According to r²SCAN, LaOsGe3 (I4mm) has a B_0 of 108 GPa.

According to r²SCAN, europium(II) tetraborate (C2) (remark: the magnetic order is undecided) has a net spin moment of 0.58 μB per atom.

At the r²SCAN level, LiSbSiO5 (Cc) shows a formation energy of -2.29 eV/atom.

Experimentally, GeO (phase not stated) has a formation enthalpy of -261.9 kJ/mol (298 K). At the HSE level, GeO (P4/nmm) shows a formation energy of -0.99 eV/atom.

According to GGA-PBE, lithium hydride (P42/mnm) has a net spin moment of 0.00 μB per atom.

According to r²SCAN, LiTi2V2O6 (C2/m) has a formation energy of -2.81 eV/atom.

As measured, LiSn (P2/m) has a volume of 20.53 Å³/atom (diffraction). According to r²SCAN, LiSn (P62) has a mean atomic volume of 23.8 A^3/atom.

At the r2SCAN+U level, Li2Ni3Al2O8 (P1) shows a formation energy of -2.09 eV/atom.

At the r²SCAN level, Ni2RhBe3 (P4/mmm) shows a mean atomic volume of 9.4 A^3/atom.

According to r2SCAN+U, NaV4O10 (P21/c) (remark: the magnetic order is undecided) has a net spin moment of 0.07 μB per atom.

At the r²SCAN level, Ca2Ag2Pb (Immm) shows a formation energy of -0.42 eV/atom.

According to r²SCAN, LaMnC (P4/nmm) (remark: the magnetic order is undecided) has a largest atom-resolved magnetic moment of 1.80 μB, a saturation magnetisation μ_0M_s of 0.38 T, a spin polarization ratio at the Fermi energy (absolute value) of 28 % and an E(lowest non-FM order) − E(FM) of 2 meV per magnetic atom.